Computed values

## A15 V3Si (space group Pm-3n), Zn substituting for Si, 25% Zn
PBE results
remark: doubtful
average DOS within approximately ±0.4 eV of the Fermi level: 1.257 states/eV per atom

## orthorhombic ZrTiGe₂Si₂ (space group F222, orthorhombic), point defect Zr_Ge×, calculated in a cell of 36 atoms
PBE results
mean outward relaxation of the nearest neighbours around the defect: 0.051 Å
max. displacement of host atoms: 0.233 Å

## orthorhombic TiVSi₄ (010) (space group Amm2, orthorhombic), 7.0 Å slab
PBE results
average DOS within approximately ±0.2 eV of the Fermi level: 0.537 states/eV per atom

## rhombohedral ordered Zn₀.₇₅Cd₀.₂₅Cl₂ (space group R-3m, rhombohedral), 2D slab, 2 monolayers
LDA results
ionization potential: 7.92 eV

## orthorhombic AgCuAl₂ (space group Pmm2, orthorhombic), point defect In_Ag, 12.5% In-doped
PBEsol results
average DOS within approximately ±0.4 eV of the Fermi level: 0.297 states/eV per atom

## orthorhombic Zr₆CN₅ (010) (space group Cmmm, orthorhombic), 13.7 Å slab
PBE results
work function Φ: 2.04 eV

## rock-salt zirconium nitride, point defect C_N, 25% C-doped
r²SCAN results
a: 4.618 Å
average bond length at the dopant site (6 nearest neighbors): 2.309 Å
volumetric strain based on volume per atom: 2.019 %

## monoclinic ordered Si₁.₅Ge₀.₅C (space group P2₁, monoclinic)
MACE-MPA-0 (machine-learned potential) results
bulk modulus B: 143 GPa

## chalcopyrite CdGeP2 (space group I-42d)
PBEsol results
formation energy: -0.09 eV atom⁻¹
measured: formation enthalpy -97.2 kJ/mol

## tetragonal V₂MnCo (110) (space group P4/mmm, tetragonal), 6.1 Å slab
r²SCAN results
remark: doubtful
work function Φ: 4.62 eV

## rhombohedral Sb₂SeTe₂ (space group R3m, rhombohedral)
HSEsol results
calculated minimum direct energy gap: 0.287 eV
measured: Sb2SeTe2 (alloy, R-3m): band gap 0.42 eV (98 K, FTIR)

## trigonal YInAlN₃ (space group P3m1, trigonal), point defect O_N (next to 3 Al and 3 Y), site fraction 1/12
PBE results
substitution energy E_sub: -2.12 eV

## cubic ordered AgBr₀.₇₅Cl₀.₂₅ (space group Pm-3m, cubic)
PBE results
calculated band gap: 0.63 eV

## layered LiMoO₂ (space group R-3m, rhombohedral)
PBEsol results
formation energy: -1.96 eV atom⁻¹

## Nb2AsP (space group Pmm2)
PET-OMAD-S (machine-learned potential) results
bulk modulus B: 166 GPa

## hexagonal lanthanum oxide (0001) (space group P-3m1, trigonal), 18.1 Å slab
HSE06@PBE results
calculated minimum direct energy gap: 5.883 eV
measured: La2O3 (C-form, Ia-3): optical gap 5.6 eV (film, onset of strong absorption, UV absorption edge)

## trigonal TaWS₃Te (space group P3m1, trigonal)
rev-vdW-DF2 results
remark: doubtful
average DOS within approximately ±0.4 eV of the Fermi level: 0.387 states/eV per atom

## monoclinic W₃MoS₄Te₄ (space group Pm, monoclinic), point defect V_S× (site 1 of 4), supercell size: 24 atoms, reference: pure elements
r²SCAN+rVV10 results
remark: doubtful: it includes the strain energy of another functional's geometry
formation enthalpy: 2.41 eV

## B2 ScRh (110) (space group Pm-3m, cubic), 13.5 Å slab
rVV10 results
remark: doubtful
surface formation energy: 1.76 J/m^2

## tetragonal InAlPSb (space group P-4m2, tetragonal), point defect S_P (next to 4 Al), site fraction 1/8
SevenNet-0 (machine-learned potential) results
substitution energy E_sub: -0.59 eV

## orthorhombic MgCd₂ZnS₂O₂ (space group Amm2, orthorhombic), point defect Znᵢ×, calculated in a cell of 32 atoms
PBE results
max. displacement of host atoms: 1.566 Å

## InF3 (space group R-3c), Sn substituting for In, 12.5% Sn
PBEsol results
remark: doubtful
total magnetization of the cell: 0.407 μB
highest spin moment of any atom: 0.050 μB

## rhombohedral CoPd (space group R-3m, rhombohedral)
PBEsol results
magnetic moment per atom: 1.08 μB/atom
measured: CoPd (alloy, Fm-3m): saturation moment per atom 1.165 μB (magnetic induction)

## Ge5Si2C (space group P3m1), neutral Ge vacancy (site 3 of 5), 32-atom cell
PBE results
average DOS within approximately ±0.4 eV of the Fermi level: 0.187 states/eV per atom

## monoclinic BaSrHfZrO₆ (space group C2/c, monoclinic)
MACE-MPA-0+D3(BJ) (machine-learned potential) results
mixing enthalpy with respect to Cmcm BaSrHf₂O₆ and Cmcm BaSrZr₂O₆: 1.034 meV atom⁻¹

## monoclinic InGa₂Al₂As₄P (space group Cm, monoclinic)
r²SCAN results
remark: doubtful: it includes the strain energy of another functional's geometry
mixing enthalpy with respect to Cm InGa₂Al₂As₅ and Cm InGa₂Al₂P₅: 5.983 meV atom⁻¹

## monoclinic TaNbO₅ (space group Pm, monoclinic), point defect V_O× (site 5 of 5), supercell size: 28 atoms, reference: pure elements
SevenNet-l3i5 (machine-learned potential) results
formation enthalpy: 5.00 eV

## trigonal Ta₂NbC₃ (space group P-3m1, trigonal)
PBE results
average DOS within approximately ±0.2 eV of the Fermi level: 0.312 states/eV per atom
isotropic shear modulus μ (Hill approximation): 209.5 GPa
isotropic Young's modulus in the Voigt–Reuss–Hill (VRH) scheme: 514.9 GPa
C11: 582.8 GPa
C12: 164.6 GPa
C13: 202.2 GPa

## monoclinic Na₃Li₃Cl₄Br₂ (space group C2/m, monoclinic)
PBEsol results
average high-frequency dielectric constant: 2.921
orientationally averaged refractive index in the long-wavelength limit: 1.709

## diamond cubic silicon (space group Fd-3m, cubic), point defect As_Si, site fraction 1/32
PBE results
a: 5.476 Å
average bond length at the dopant site (4 nearest neighbors): 2.445 Å
volumetric strain based on volume per atom: 0.025 %

## Al8Te2Se3S3 (space group Cm), sheet, 2 layers
rev-vdW-DF2 results
remark: doubtful
electron affinity χ: 4.06 eV

## Ge2BiSbTe5 (space group Cm), (010) surface, 9.1 Å film
PBEsol results
ionization potential: 4.51 eV